Simulation summary

* trigonal S4 Se2 Sn2 Zr1 (space group P3m1), -3% [11-20] uniaxial strain: HSE06+D3(BJ) lowest optical phonon frequency at Γ (imaginary shown as negative) 26.16 cm⁻¹
* tetragonal Ba1 Bi4 Cs4 Sr3 (space group I-42m), under biaxial strain of +0.8% in the (001) plane: DFT (r2SCAN) volume per atom 52 Å³ per atom
* cubic Al1 Sb1 (space group F-43m), under biaxial strain of +1.5% in the (110) plane: PET-OMAD-S (machine-learned potential) volume per atom 30 Å³ per atom; vs expt.: unstrained Al1 Sb1 (F-43m): volume = 28.86 Å³/atom (diffraction)
* Ni2SnSb (space group P-6m2), -1.2% biaxial strain in the (0001) plane: DFT (r2SCAN) N(E) within ~0.2 eV of EF 0.467 states/eV per atom, mean Fermi speed 6.786 10⁵ m/s, isotropically averaged Drude plasma energy 6.222 eV, bare in-plane plasma frequency ωp,ab 6.731 eV, c-axis Drude plasma frequency 5.050 eV, (ρλ)_avg over directions 9.599 10⁻¹⁶ Ω m²
* rhombohedral H6 Hf1 Mn1 (space group R-3m): DFT (r2SCAN) lowest optical phonon frequency at Γ (imaginary shown as negative) 58.48 cm⁻¹
* tetragonal As2 Ge2 Ti1 Zr1 (space group P4mm): hybrid DFT (HSE06) theoretical band gap Eg 0.0 eV
* InSiS3 (space group P-31m): HSE06+D3 theoretical lowest direct bandgap 2.999 eV
* HfPtS2 (space group R-3m): PET-OMat-S (machine-learned potential) (remark: without LO-TO splitting) maximum zone-center phonon frequency (no LO-TO splitting) 438 cm⁻¹
* Ir3Ga2Al (space group P4/mmm): hybrid DFT (HSE06) formation energy per atom -0.8 eV atom⁻¹
* γ-Si3N4, +2.4% [001] uniaxial strain: PET-OMAD-S (machine-learned potential) volume per atom 8 Å³ per atom; vs expt.: unstrained Si3N4 (P63/m): volume = 10.39 Å³/atom (200 K, diffraction)
* TaNi2In (space group Fm-3m): DFT (r2SCAN) lowest optical phonon frequency at Γ (imaginary shown as negative) 138.6 cm⁻¹
* Cd5SSe3Te (space group R3m), -2.4% uniaxial strain along [11-20]: hybrid DFT (HSE06) volume per atom 29 Å³ per atom
* cubic In1 Ni4 Sn7 (space group P-43m): DFT-PBEsol formation energy per atom -0.2 eV atom⁻¹
* tetragonal Al1 As5 Ga2 In2 (space group I-4m2), under biaxial strain of +0.8% in the (001) plane: DFT-PBEsol volume per atom 25 Å³ per atom
* rhombohedral Ga2 N1 P1 (space group R3m): DFT (r2SCAN) volume per atom 16 Å³ per atom
* monoclinic Au1 Cu1 Rb2 Se2 (space group C2/m), +2% [100] uniaxial strain: DFT (r2SCAN) volume per atom 35 Å³ per atom